First-principles data

Crystal & Space group & System & Functional & Remark & Result & measured \\
\hline
(100)-oriented IrNiGe2 surface & Pmn2_1, #31 & film 7.3 angstroms in thickness & DFT (PBE) & - & vacuum work function 4.65 eV & - \\
lead selenide (PbSe) & - & freestanding sheet & DFT (PBEsol) & - & a-axis lattice constant 4.326 Å; mean nearest-neighbour (NN) spacing 2.798 Å; z_max − z_min of the atomic positions 2.856 Å; mean bond length at the Se site for 5-fold coordination 3.008 Å & - \\
W3S4Se2 & Cm, #8 & freestanding sheet, 1-layer & DFT (PBE) & doubtful: it includes the strain energy of another functional's geometry & formation energy -0.74 eV atom⁻¹ & - \\
ordered Ge0.5Si0.5O2 & P-42_1m, #113 & - & PBEsol+D3(BJ) & - & calculated largest spacing between adjacent energy levels near the Fermi level 2.958 eV; calculated ε(lowest unoccupied) − ε(highest occupied) 2.958 eV & - \\
W2ZrMoSe8 & - & freestanding sheet & DFT (PBE) & - & vacuum work function 5.38 eV & - \\
B2AsN & P-4m2, #115 & - & DFT (r2SCAN) & - & elastic Debye temperature θD 952.5 K & - \\
RbWO3 & Pm-3m, #221 & - & LDA (VWN) & - & density of electronic states g(E) within roughly 0.4 eV on either side of the Fermi level 0.205 states/eV per atom & - \\
NiCuSi & F-43m, #216 & Cu-site Ag, 1 out of 8 & PET-OMat-S (machine-learned potential) & - & ΔE_sub 0.77 eV & - \\
Ba3Hf2SnO9 & P-3m1 & - & hybrid DFT (HSE06) & - & calculated largest spacing between adjacent energy levels near the Fermi level 5.927 eV; calculated ε(lowest unoccupied) − ε(highest occupied) 5.927 eV & - \\
LaHg2 & P6/mmm & - & DFT (LDA) & - & V/N 24.7 Å³ per atom & volume = 25.83 Å³/atom (diffraction) \\
ordered Hf0.5Zr0.5Si & Pmc2_1, #26 & - & DFT (PBEsol) & - & V/N 17.0 Å³ per atom & - \\
TaWMoAs3 & Pm, #6 & - & DFT (PBEsol) & - & density of electronic states g(E) within roughly 0.4 eV on either side of the Fermi level 0.462 states/eV per atom & - \\
WSeTe & - & sheet & hybrid DFT (HSE06) & - & electron affinity (EA) 3.21 eV & - \\
TiVTe4 & - & Te-site Sb (next to 1 Ti and 2 V) in a sheet, 1 out of 24 & DFT (PBEsol) & - & vacuum work function 4.78 eV & - \\
Ti2Al5 & R-3m, #166 & Al-site Si (site 1 of 3), with 5% silicon & TPSS & - & density of electronic states g(E) within roughly 0.4 eV on either side of the Fermi level 0.636 states/eV per atom & - \\
(11-20)-oriented PbSnSeTe surface & R3m, #160 & film 6.6 angstroms in thickness & SCAN & - & calculated smallest valence-to-conduction band gap at the same k-point 0.630 eV & - \\
(010)-oriented ordered Sn0.5Ge0.5O2 surface & Cmmm, #65 & film 13.3 angstroms in thickness & PW91 & - & electron affinity (EA) 6.66 eV & - \\
ordered NbMo1.5W0.5 & P3m1, #156 & - & SCAN & - & density of electronic states g(E) within roughly 0.4 eV on either side of the Fermi level 0.526 states/eV per atom & - \\
HfSeTe & P3m1 & sheet, 3 layers & DFT (PBE) & doubtful & vacuum work function 4.90 eV & - \\
TiCuAl & P3m1 & - & PET-OMAD-S (machine-learned potential) & - & formation energy -0.10 eV atom⁻¹ & - \\
bismuth oxyselenide (Bi2O2Se) & I4/mmm, #139 & Se-site Br, 1 out of 5 & DFT (PBE) & - & a-axis lattice constant 3.979 Å; c lattice constant 12.26 Å; mean dopant–neighbour distance over the 20 closest atoms 3.620 Å; relative change in volume per atom 1.487 % & - \\
(010)-oriented SnPbSTe surface & Cm, #8 & film 8.8 angstroms in thickness & DFT (PBE) & - & ionization potential 4.57 eV & - \\
ScGe2SbSe5 & P3m1, #156 & Ge-site Ga (site 2 of 2), with 25% gallium & rev-vdW-DF2 & - & a-axis lattice constant 3.942 Å; c lattice constant 16.01 Å; mean dopant–neighbour distance over the 6 closest atoms 2.825 Å; relative change in volume per atom -0.752 % & - \\
Sn2GeW3O15 & Cm, #8 & - & DFT (PBEsol) & - & electron band mass 1.55 m0 & - \\